Simulation summary

[LDA+U] CuAlTe2 [P3m1], at 6 GPa: atomic volume = 25 Å³/atom
[PET-MAD-S 1.6 (machine-learned potential)] Ta2CSi [R-3m, #166]: lowest zone-center optical phonon frequency (negative if imaginary) = 125.2 cm^-1
[DFT (PBE)] GeCSi6 [Pm, #6], biaxial ε∥ = -4.5%, (001) plane: lattice constant a = 5.826 Å, cell length b = 3.498 Å, unit-cell parameter c = 6.658 Å, density ρ = 3.098 g/cc, mean nearest-neighbour distance = 2.125 Å, shortest Ge–neighbor distance in the first coordination shell = 2.073 Å
[DFT (PBE)] Ca3PSb [Pmm2, #25], biaxial ε∥ = -2.25%, (010) plane: lowest zone-center optical phonon frequency (negative if imaginary) = 56.87 cm^-1
[WC] MnCoNi6 [P4/mmm, #123]: total magnetic moment per atom = 1.1 μ_B/atom
[PBE+D3(BJ)] HfSn3Se8 [P-3m1], -2.4% biaxial strain in the (0001) plane: atomic volume = 25 Å³/atom
[rigid-ion Morse (force field)] manganese(II) oxide (MnO) [R-3m, #166], under uniaxial strain of +1% in the [11-20] direction (remark: doubtful): elastic strain energy = 0.638 meV atom⁻¹, applied uniaxial stress (σ > 0 for tension) = 1.857 GPa
[PET-OMat-S (machine-learned potential)] TiNbCAs [R3m, #160]: lowest zone-center optical phonon frequency (negative if imaginary) = 161.8 cm^-1
[DFT (PBE)] TaMoN2 [C2/m, #12]: lattice constant a = 12.59 Å, cell length b = 2.910 Å, unit-cell parameter c = 7.659 Å, density ρ = 12.03 g/cc, mean nearest-neighbour distance = 2.194 Å, conventional unit cell angle β = 115.9 deg
[DFT-LDA] stishovite (silica), at 2 gigapascals: atomic volume = 8 Å³/atom [measured: SiO2 (P42/mnm) at ambient pressure: volume = 7.75 Å³/atom (diffraction)]
[optB86b-vdW] Sn3TeSe5 [P3m1, #156]: atomic volume = 27 Å³/atom
[DFT (PBEsol)] NaBaCeAsO6 [F-43m, #216], biaxial ε∥ = -4.5%, (001) plane: lowest zone-center optical phonon frequency (negative if imaginary) = -150.2 cm^-1, average high-frequency dielectric constant = 4.878, zero-frequency electronic refractive index (directional average) = 2.209, refractive index difference ne − no = -0.021